Simulation summary

We ran LDA on AgGaS2 in P3m1 (-1.5% uniaxial strain along [11-20]) and found that its V/N is 18 Å3/atom. Measurements on unstrained AgGaS2 (I-42d) find a volume of 21.30 Å³/atom (diffraction).

When SrGe5Te6 in C2/m (on the lattice of SrSn5Te6) is calculated with PBEsol, the calculated E_g (direct) is 0.720 eV.

We ran rigid-ion Morse (force field) on TiMnO3-II (at 7.5 GPa) and found that its V/N is 10 Å3/atom. Experimentally, TiMnO3 (R-3) at ambient pressure has a volume of 10.89 Å³/atom (diffraction).

When BaGe7P12 in R-3 (+2% biaxial strain in the (0001) plane) is calculated with MACE-MPA-0 (machine-learned potential), the strain energy E_s is 5.383 meV/atom and the direction-averaged in-plane stress σ_ip (positive for tension) is 1.874 GPa.

We ran PBEsol on WAgCoCu in F-43m and found that its mass density is 12.75 g cm⁻³, its mean nearest-neighbor separation is 2.597 Å, its lattice constant a is 5.998 Å and its average distance from the Ag site to its 8 nearest neighbors is 2.597 Å.

We ran SevenNet-0 (machine-learned potential) on HfIrNi in Cmcm and found that its lowest optical-branch frequency at the BZ center (negative for an imaginary mode) is 49.60 cm-1.

When MgCd3Ta2Pd18 in I4mm is calculated with r2SCAN+SOC, the calculated bandgap is 0.0 eV.

We ran PET-MAD-S 1.6 (machine-learned potential) on In2GaSb3 in C2/c and found that its elastic Debye temperature θ_D is 209.6 K.